DFT results

Crystal, Space group, Case, Functional, Remark, Result, observed
InSnRbCl6, P312, -, r2SCAN meta-GGA, doubtful, hole effective mass m_h* harmonically averaged over directions 7.098 mₑ, -
Sc5GeTe5, P-1, "Br replacing Te (site 3 of 3), 1 out of 15", HSE06 hybrid DFT, -, electronic density of states near the Fermi level (within about 0.4 eV) 0.288 states/eV per atom, -
Rb2KRhF6, Fm-3m, "(110) surface, 12.6 Å film", HISS, -, theoretical E_gap 5.6 eV, -
LiNbO3-type ZnSnO3, R3c, "Mn substituting for Sn, 1 in 8", PBEsol+DMFT, -, largest long-lived d-shell local moment in the paramagnetic state 3.027 Bohr magnetons; maximum instantaneous local moment of a d shell 3.217 Bohr magnetons, -
Cu6LuO8, Fm-3m, -, r2SCAN meta-GGA, -, electronic density of states near the Fermi level (within about 0.4 eV) 0.431 states/eV per atom, -
Heusler InNi2Mg, -, "(110) face, 8.6-Å-thick slab", r2SCAN meta-GGA, -, mean distance to the closest neighbouring atom 2.576 angstrom; extent of the slab's atomic coordinates along the surface normal 7.019 angstrom; shortest interatomic distance 2.496 angstrom, -
chalcopyrite SnCdAs2, -, "Zr replacing Sn, 1 out of 8", r2SCAN meta-GGA, -, substitution energy E_sub -1.0 eV, -
Mn3TeO8, C2/m, "N substituting for O (site 1 of 3), 6.25% N", rVV10, not the ground state; doubtful: this method may have relaxed the cell to another structure than the given one, electronic density of states near the Fermi level (within about 0.4 eV) 0.402 states/eV per atom; spin polarisation of the electronic states near the Fermi level -14.95 %; net μ_spin per cell 16.87 Bohr magnetons; largest local magnetic moment (spin contribution) 2.680 Bohr magnetons, -
Zr5Te4, I4/m, "(001) face, 5.7-Å-thick slab", r²SCAN+SOC, doubtful: it includes the strain energy of another functional's geometry, E_surf 1.1 J m-2, -
Mn3SnC, Pm-3m, "N substituting for C, 1 in 7", DFT (PBEsol), -, substitution energy E_sub -0.9 eV, -
Pd7MgSb2As2, C2/m, -, HSE06 hybrid DFT, -, electronic density of states near the Fermi level (within about 0.4 eV) 0.364 states/eV per atom, -
MgNa4Si2Se6, C2, "neutral Se vacancy (site 1 of 3), supercell size: 26 atoms", optB86b-vdW, -, theoretical width of the largest electronic gap close to E_F 1.889 eV; theoretical gap between the highest occupied and lowest unoccupied levels 1.889 eV, undoped MgNa4Si2Se6 (C2): band gap 2.85 eV (UV-vis-NIR diffuse reflectance)
SrLiP, P63/mmc, "(11-20) face, 10.9-Å-thick slab", HSE06 hybrid DFT, -, mean distance to the closest neighbouring atom 2.643 angstrom; extent of the slab's atomic coordinates along the surface normal 9.231 angstrom; shortest interatomic distance 2.319 angstrom, -
Mg2SiO4, Cmc21, "Cu replacing Mg (4-fold site), 1 out of 20", HSE06 hybrid DFT, -, substitution energy E_sub 4.2 eV, -
NbAl2KO6, C2/c, "(001) face, 5.7-Å-thick slab", HSE06 hybrid DFT, -, theoretical E_g^dir 5.525 eV, -
MoKCs2BrCl5, I4mm, -, HSE06 hybrid DFT, doubtful, conduction-band effective mass 1.84 mₑ, -
4H-SiC, -, "neutral Ag interstitial, supercell size: 72 atoms", HSE06 hybrid DFT, -, theoretical width of the largest electronic gap close to E_F 2.972 eV; theoretical gap between the highest occupied and lowest unoccupied levels 0.000 eV, "undoped SiC (4H, P63mc): band gap 3.2 eV (300 K)"
FeTaB4, P6/mmm, "(11-20) face, 7.7-Å-thick slab", HSE06 hybrid DFT, -, theoretical E_gap 0.0 eV, -
Ge4Se3Te, Pmn21, "Sb replacing Te, 1 out of 4", r2SCAN meta-GGA, -, a-axis length 11.44 angstrom; lattice parameter b 5.833 angstrom; c-axis lattice parameter 5.910 angstrom; mean dopant–neighbour distance over the 6 closest atoms 2.909 angstrom; change in cell volume per atom -0.653 %, -
Bi3SbP4S4, P1, -, HSE06+D3, -, density ρ 5.121 g/cm^3; mean distance to the closest neighbouring atom 2.270 angstrom; a-axis length 6.110 angstrom; lattice parameter b 7.363 angstrom; c-axis lattice parameter 8.182 angstrom; mean nearest-neighbour (NN) distance of antimony for a coordination number of 2 2.511 angstrom, -
La8AsSe4S3, R-3m, "neutral La vacancy (next to 1 As, 2 S and 3 Se), 32-atom supercell, referenced to the pure elements", r²SCAN+D3(BJ), -, formation energy 2.9 eV, -
Nb2FeBa3O9, P-3m1, "Hf replacing Nb, 1 out of 6", HISS, -, net μ_spin per cell 13 Bohr magnetons; largest local magnetic moment (spin contribution) 3.844 Bohr magnetons, -
La2LiO3H, Immm, -, MACE-MPA-0 (machine-learned potential), -, formation energy -2.7 eV atom⁻¹, -
Mo3ZrC2N2, C2/m, "(010) face, 5.9-Å-thick slab", PET-OMat-S (machine-learned potential), -, E_surf 1.9 J m-2, -